Computed values

GeSb2Se4 [I-4m2] by PET-MAD-S 1.6 (machine-learned potential) → volume 26.3 Å³ per atom
trigonal SiGe₃ [P3m1, #156] by GFN1-xTB (tight binding) → volume 23.7 Å³ per atom
tetragonal Ga₅PAs₄ [I4̄, #82] by GFN1-xTB (tight binding) → volume 23.7 Å³ per atom
tetragonal NbSeF₂ [P4/mmm, #123] by SevenNet-l3i5 (machine-learned potential) → volume 21.5 Å³ per atom
monoclinic Au₄Ag [C2/m, #12], ε_[010] = +1%, uniaxial by PBEsol → volume 16.9 Å³ per atom
CsCl-type RuSi, -1.5% equibiaxial strain in (110) by PW91 → volume 12.5 Å³ per atom
trigonal Al₂S₃ [P3̄m1, #164] by LDA → volume 18.0 Å³ per atom
LiInTe2 [Fd-3m] by MACE-MPA-0 (machine-learned potential) → volume 27.5 Å³ per atom
PtNi3GeSi3 [Pm] by r2SCAN → volume 13.1 Å³ per atom
AgNbS3 [R3c] by PBEsol → volume 19.6 Å³ per atom
Zn2SeS [P3m1], P3m1 order with 38% unlike pairs by MACE-MPA-0 (machine-learned potential) → volume 22.0 Å³ per atom
tetragonal HgBa₂CuO₄ [P4/mmm, #123] by PBE+D3 → volume 19.0 Å³ per atom
tetragonal CuCl [I4₁/amd, #141], ε_[100] = +1.6%, uniaxial by PBE → volume 23.5 Å³ per atom [observed: unstrained CuCl (P63mc): volume = 21.25 Å³/atom (diffraction)]
double perovskite Ba₂ScNbO₆ by PBE → volume 14.3 Å³ per atom
cubic Ti₅SiN₈ [F4̄3m, #216], -1% equibiaxial strain in (001) by PBE → volume 10.4 Å³ per atom
In4NPAs2 [P-42m] by PET-MAD-S 1.6 (machine-learned potential) → volume 24.0 Å³ per atom